How well do first-principles methods describe Y2CoIn8 (P4/mmm)?

Band gap. In the lab it is 0 eV (a metal, no gap). Calculations give 0.00 eV with PBE, 0.00 eV with r²SCAN, 0.00 eV with PBEsol, 0.00 eV with LDA, 0.00 eV with GAM, 0.00 eV with r2SCAN+rVV10 and 0.00 eV with rVV10.